Simulation summary

CsK₂AsO₄ (I4̄2m); GGA-PBEsol; elastic constant C33: 36.02 GPa; elastic constant C44: 10.05 GPa; Poisson's ratio (Hill average): 0.366; longitudinal speed of sound in a polycrystal: 3.608 km/s; transverse speed of sound in a polycrystal: 1.657 km/s; elastic Debye temperature: 205.1 K
LiIrO₂ (P3̄m1); r²SCAN+D3(BJ)-ATM (remark: doubtful); hole mass (harmonic mean over directions): 1.940 m_e
Cu2ZnSnSe4 (I-42m), -2.4% uniaxial strain along [110]; r²SCAN; volume: 22.9 Å³ per atom; vs experiment: unstrained Cu2ZnSnSe4 (I-42m): volume = 22.93 Å³/atom (diffraction)
NbMoN (P4/nmm); r²SCAN+SOC; density of states within about 0.2 eV of the Fermi level: 0.291 states/eV per atom